| Compound | Space group | System | Method | Atomic volume [Å3/atom] | expt. |
|---|---|---|---|---|---|
| LuRe6Sn6 | P6/mmm, hexagonal | +2.4% biaxial strain in the (0001) plane | PET-OMAD-S (machine-learned potential) | 19.0 | - |
| CrN | I4/mmm, tetragonal | - | PET-OMat-S (machine-learned potential) | 8.8 | CrN (Fm-3m): volume 8.92 Å³/atom (diffraction) |
| Mn2Sb2Te5 | P-3m1, trigonal | - | PBE+D3(BJ) | 27.5 | - |
| GaAl6As5Sb2 | R3m | - | revPBE+D3(BJ) | 24.0 | - |
| Ti2CO2 | I-4m2, tetragonal | - | DFT-PBE | 14.3 | - |
| AuSbTe2 | R3m, rhombohedral | - | MACE-MPA-0 (machine-learned potential) | 29.0 | - |
| Au3Ni3Sn2 | P-6m2, hexagonal | - | MACE-MPA-0 (machine-learned potential) | 16.6 | - |
| GeAs2S2Te2 | Cm, monoclinic | at 4 GPa | rev-vdW-DF2 | 24.3 | - |
| NbNO5 | P4/nmm, tetragonal | - | MACE-MPA-0 (machine-learned potential) | 11.4 | - |
| CaTiCl5 | C2/c | +1.5% uniaxial strain along [001] | DFT-PBEsol | 25.8 | - |
| Hf2WMo3N6 | P3m1 | -0.8% uniaxial strain along [0001] | PET-OMAD-S (machine-learned potential) | 10.4 | - |
| PtPdGeSi | Pm, monoclinic | - | PET-OMat-S (machine-learned potential) | 16.0 | - |